| Compound | Symmetry | Case | Theory | Remark | Result | observed |
|---|---|---|---|---|---|---|
| TaVSe5 | I4mm | - | GGA-PBEsol | - | lattice parameter along the a axis 6.574 Å; c lattice constant 11.72 Å; calculated density 4.109 g/cc; mean nearest-neighbour distance 2.333 Å; shortest bond length from Ta to its first coordination sphere 2.359 Å; distance from tantalum to the furthest atom in its first coordination sphere 2.456 Å | - |
| Pd | - | - | r²SCAN | - | volume per atom 15 A^3/atom | volume 14.71 Å³/atom (diffraction) |
| rhombohedral ordered ScIn0.5Al0.5O3 | R3, No. 146 | +2% biaxial strain in the (0001) plane | GGA-PBE | - | strain perpendicular to the (0001) plane -1.592 % | - |
| hexagonal Mg7Ti | P-6m2, No. 187 | -0.75% biaxial strain in the (0001) plane | AM05 | - | D(E) averaged from about 0.2 eV below to about 0.2 eV above E_F 0.676 states/eV per atom; spin polarization near E_F 6.89 %; largest local magnetic moment (spin contribution) 1.203 Bohr magnetons | - |
| orthorhombic Ba3Al2Si2 | Immm, No. 71 | -3% biaxial strain in the (100) plane | r²SCAN | - | computed VBM–CBM gap 0.0 eV | - |
| orthorhombic Ag3Cu2NiSn2 | Pmm2, No. 25 | - | MACE-MPA-0 (machine-learned potential) | - | volume per atom 17 A^3/atom | - |
| monoclinic Li2CO3 | - | +2.4% biaxial strain in the (001) plane | GGA-PBEsol | without LO-TO splitting | maximum zone-center phonon frequency (no LO-TO splitting) 1463 cm-1 | unstrained Li2CO3 (C2/c): highest zone-centre phonon 1468 cm⁻¹ (powder, ATR infrared spectroscopy) |
| TaNbP2 | P1 | Imm2 order | GGA-PBEsol | - | volume per atom 16 A^3/atom | - |
| orthorhombic CaZn3O4 | Amm2, No. 38 | +1% biaxial strain in the (010) plane | HSE06@PBE | - | computed E_g^dir 2.803 eV | - |
| cubic Sr2AlBiO6 | Fm-3m, No. 225 | - | r²SCAN | - | lattice parameter along the a axis 7.954 Å; calculated density 6.695 g/cc; mean nearest-neighbour distance 2.104 Å | - |
| SrAl2 | Fd-3m | on the lattice of BaAl2 | r²SCAN | - | mean nearest-neighbour distance 3.182 Å; average nearest-neighbor distance at the 16-coordinate Sr site 3.568 Å | - |
| hexagonal Y2O3 | P-3m1, No. 164 | - | PET-OMat-S+D3(BJ) (machine-learned potential) | - | second-order elastic constant C44 80.53 GPa | - |
| hexagonal HgS | P6_3mc, No. 186 | - | PET-MAD-S 1.6 (machine-learned potential) | - | formation energy per atom -0.2 eV per atom | HgS (α (cinnabar), P3121): formation enthalpy -58.2 kJ/mol (298 K) |
| monoclinic ordered Cs0.5Rb0.5ScSe2 | C2/m, No. 12 | -1.5% uniaxial strain along [001] | SevenNet-0 (machine-learned potential) | - | volume per atom 29 A^3/atom | - |
| cubic Cu3HgC | Pm-3m, No. 221 | +2.4% biaxial strain in the (001) plane, other dimensions held | MACE-MPA-0 (machine-learned potential) | - | E_strain 10.99 meV per atom; mean in-plane normal stress in the tension-positive convention 5.322 GPa | - |
| famatinite Cu3SbS4 | I-42m, No. 121 | +1.5% biaxial strain in the (001) plane | DFT-LDA | doubtful | D(E) averaged from about 0.2 eV below to about 0.2 eV above E_F 0.219 states/eV per atom | - |